{"formula": "TaMoS3Se", "sg": "P3m1", "case": "P substituting for S (site 3 of 3), 1 in 12", "xc": "PBE+D3(BJ)", "D(E) averaged from about 0.4 eV below to about 0.4 eV above E_F [states/eV per atom]": 0.371}
{"formula": "Ni3 Pd2 Pt3 Si4", "sg": "Pm", "case": "Ga substituting for Si (Ga_Si) (next to 2 Ni, 1 Pd and 4 Pt), substitution level 1/8", "xc": "DFT (r2SCAN)", "D(E) averaged from about 0.4 eV below to about 0.4 eV above E_F [states/eV per atom]": 0.221}
{"formula": "face-centered cubic Co", "xc": "DFT (PBE)", "D(E) averaged from about 0.4 eV below to about 0.4 eV above E_F [states/eV per atom]": 1.153, "spin polarization around the Fermi energy [%]": -68.01, "maximum atom-resolved spin moment [Bohr magnetons]": 1.642, "lab value": "Co (cubic close-packed (fcc), nanocrystalline, Fm-3m): ordered moment = 1.8 μB (film, 21.6 nm, for Co, 300 K, SQUID magnetometry)"}
{"formula": "As1 Nb2 P1", "sg": "Imm2", "case": "S substituting for As (S_As), substitution level 1/9", "xc": "DFT (PBEsol)", "D(E) averaged from about 0.4 eV below to about 0.4 eV above E_F [states/eV per atom]": 0.273}